{"formula": "Nb2NPO", "sg": "P2/m", "case": "on the lattice of V2NPO", "xc": "PBE", "density of states within about 0.2 eV of the Fermi level [states/eV per atom]": 0.457}
{"formula": "BiSbSeTe2", "case": "atomically thin sheet, uniaxial ΔL/L0 = +1.5% along the in-plane direction orthogonal to a shortest lattice vector", "xc": "r2SCAN", "ionization potential [eV]": 5.4}
{"formula": "YTaO4", "sg": "P-4m2", "xc": "r2SCAN", "remark": "doubtful: it includes the strain energy of another functional's geometry", "formation energy [eV/atom]": -3.4, "expt.": "YTaO4 (M' monoclinic, P2/c): formation enthalpy -2067 kJ/mol (powder, 298 K, oxide melt solution calorimetry with literature oxide enthalpies)"}
{"formula": "galena (lead sulfide)", "sg": "Fm-3m", "case": "uniaxially strained by +1.5% along [001], zero transverse strain", "xc": "PET-OMat-S (machine-learned potential)", "remark": "without LO-TO splitting", "highest zone-center phonon [cm-1]": 39, "expt.": "unstrained PbS (Fm-3m): highest zone-centre phonon 65.04 cm⁻¹ (300 K, zone-centre TO phonon)"}
{"formula": "A-type Pr2O3", "sg": "P-3m1", "case": "-4.5% uniaxial strain along [1-100]", "xc": "PBE", "magnetic moment [μB/atom]": 0.8}
{"formula": "In3GaAl2N6", "sg": "Cm", "case": "-1% biaxial strain in the (100) plane", "xc": "PBE+D3", "electron effective mass [m_e]": 0.13}
{"formula": "Sr2NbRuO6", "sg": "I4/m", "xc": "LDA", "magnetic moment [μB/atom]": 0.0}
{"formula": "silica", "sg": "Pna2_1", "case": "uniaxially strained by +1.2% along [010]", "xc": "AM05", "calculated smallest direct gap [eV]": 6.111, "expt.": "unstrained SiO2 (P42/mnm): optical gap 8.75 eV (single crystal, 290 K, optical absorption threshold)"}
{"formula": "zirconia", "sg": "Pca2_1", "xc": "LDA", "calculated band gap [eV]": 3.7, "expt.": "ZrO2 (phase not stated): band gap 5.8 eV (indirect)"}
{"formula": "orthorhombic silicon diselenide", "case": "(001) plane strained biaxially by +1.5%, remaining dimensions unchanged", "xc": "CHGNet 0.3.0+D3(BJ) (machine-learned potential)", "lowest optical phonon at the zone centre (negative if imaginary) [cm⁻¹]": 45.47}
{"formula": "GeNi3PtSi3", "sg": "Pm", "case": "uniaxially strained by +2% along [100], zero transverse strain", "xc": "r2SCAN", "mean distance to the nearest neighbour [Å]": 2.317, "shortest distance from Ni to its first shell of neighbours [Å]": 2.251, "longest distance from Ni to its first shell of neighbours [Å]": 2.859}
{"formula": "15R-ZnS", "sg": "R3m", "case": "at 6 GPa", "xc": "PET-OMat-S+D3(BJ) (machine-learned potential)", "volume [Å³/atom]": 18, "expt.": "ZnS (15-layer polytype, R3m) at ambient pressure: volume 19.85 Å³/atom (diffraction)"}
{"formula": "Hf2ZrTiO8", "sg": "Pmm2", "xc": "PBEsol", "volume [Å³/atom]": 11}
{"formula": "AsNb4P5Ta2", "sg": "Cm", "case": "uniaxially strained by +1% along [001]", "xc": "PBE", "energy relative to the unstrained cell [meV/atom]": 0.943, "uniaxial stress, positive in tension [GPa]": 2.058}
{"formula": "CHf3N4Zr2", "sg": "Immm", "xc": "MACE-MPA-0 (machine-learned potential)", "remark": "without LO-TO splitting", "highest zone-center phonon [cm-1]": 544}
{"formula": "A-lanthanum oxide", "case": "biaxial ε∥ = +2.25%, (0001) plane", "xc": "PBEsol", "static dielectric constant": 30, "expt.": "unstrained La2O3 (P-3m1): static permittivity 30 (approximate)"}